DFT results

r2SCAN+rVV10 run on sphalerite-type CdTe finished: formation energy = -0.52 eV/atom; vs expt.: formation enthalpy = -22.1 kcal/mol (zincblende)
RPBE run on Rb₃Nb₂AsSe₁₁ (space group Cc, monoclinic) finished: length of lattice vector a = 15.931 Å, unit-cell parameter b = 14.572 Å, c-axis lattice parameter = 10.681 Å, angle β between lattice vectors a and c = 96.80 °
rev-vdW-DF2 run on gadolinium gallium oxide Gd₃Ga₅O₁₂ (space group Ia-3d, cubic) finished: length of lattice vector a = 12.439 Å; vs expt.: a = 12.383 Å (cubic, single crystal)
r2SCANh run on rubidium lead bromide RbPb₂Br₅ (space group I4/mcm, tetragonal), r2SCAN+rVV10 optimized structure finished: computed direct band gap = 4.07 eV; vs expt.: optical gap = 3.51 eV (tetragonal layered, powder, optical absorption spectroscopy)
BEEF-vdW run on cesium gadolinium mercury selenide CsGdHgSe₃ (space group Cmcm, orthorhombic) finished: V/N = 34.2 Å³/atom; vs expt.: volume = 31.44 Å³/atom (153 K, diffraction)
PBE run on orthorhombic NdGaO₃ finished: formation energy = -2.60 eV/atom
PBE0 run on alpha-KHF₂ (space group I4/mcm, tetragonal) finished: V/N = 13.8 Å³/atom; vs expt.: volume = 13.68 Å³/atom (diffraction)
r2SCAN0 run on Zr2SnC MAX phase (space group P63/mmc) finished: stiffness matrix element C33 = 252 GPa, stiffness matrix element C44 = 107 GPa, stiffness matrix element C66 = 83.1 GPa
B3LYP run on Ce3Ga3Ge2O10S3 (space group P-62c) finished: formation energy = -2.38 eV/atom
r2SCAN0 run on Ruddlesden-Popper Sr₂TiO₄ finished: formation energy = -3.38 eV/atom; vs expt.: formation enthalpy = -2287.4 kJ/mol (298 K)
LAK run on Heusler Co2FeGe (space group Fm-3m) finished: length of lattice vector a = 5.792 Å; vs expt.: a = 5.738 Å
r2SCAN0 run on CdCl2-type CoCl2 (space group R-3m) finished: V/N = 22.1 Å³/atom; vs expt.: volume = 21.09 Å³/atom (diffraction)
r2SCANh run on orthorhombic YFeO₃ finished: formation energy = -2.90 eV/atom
r2SCAN+D3 run on barium titanium oxide BaTi₄O₉ (space group Pmmn, orthorhombic) finished: formation energy = -3.39 eV/atom
MS2 run on tiemannite (HgSe) finished: zone-center TO phonon frequency = 113 cm⁻¹; vs expt.: zone-centre TO phonon = 130 cm⁻¹ (zinc blende, 298 K, resonance Raman scattering)
B3LYP run on NaGe₃P₃ (space group Pmc2₁, orthorhombic) finished: length of lattice vector a = 3.685 Å, unit-cell parameter b = 8.547 Å, c-axis lattice parameter = 10.781 Å; vs expt.: a = 3.628, b = 8.407, c = 10.332 Å (93 K, diffraction, on the paper's own axes)
optB88-vdW run on W5Si3-type Cr₅Si₃ finished: magnetic moment = 0.00 μ_B/atom
revPBE+D3 run on strontium bismuth oxide SrBi₂O₆ (space group P-31m, trigonal) finished: length of lattice vector a = 5.621 Å, c-axis lattice parameter = 5.328 Å; vs expt.: a = 5.541, c = 5.34 Å (diffraction)
r2SCAN run on bismuth magnesium vanadium oxide BiMg₂VO₆ (space group Pnma, orthorhombic), r2SCAN+rVV10 optimized structure (remark: of the electrons alone, at long wavelengths) finished: index of refraction (n) = 1.95, linear birefringence = 0.142
vdW-DF-cx run on Cs2In2(Te4O10)(TeO3)2 (space group P-1) finished: V/N = 17.8 Å³/atom; vs expt.: volume = 17.95 Å³/atom (298 K, diffraction)
HSE06 run on niobium iodide NbI₅ (space group P-1, triclinic) finished: length of lattice vector a = 7.533 Å, unit-cell parameter b = 8.302 Å, c-axis lattice parameter = 10.851 Å, α = 110.94 °, angle β between lattice vectors a and c = 91.52 °, unit-cell parameter γ = 115.14 °; vs expt.: a = 7.591, b = 10.322, c = 6.977 Å (X-ray diffraction, on the paper's own axes)
vdW-DF2 run on AlB2-type VB2 (space group P6/mmm) finished: stiffness matrix element C33 = 418 GPa, stiffness matrix element C44 = 187 GPa, stiffness matrix element C66 = 257 GPa
PBE0 run on ErPt₂ Laves phase finished: V/N = 18.2 Å³/atom; vs expt.: volume = 18.11 Å³/atom (diffraction)
evGW0 run on InF3 (space group R-3c), on the r2SCAN structure finished: computed direct band gap = 9.11 eV; vs expt.: band gap = 8.2 eV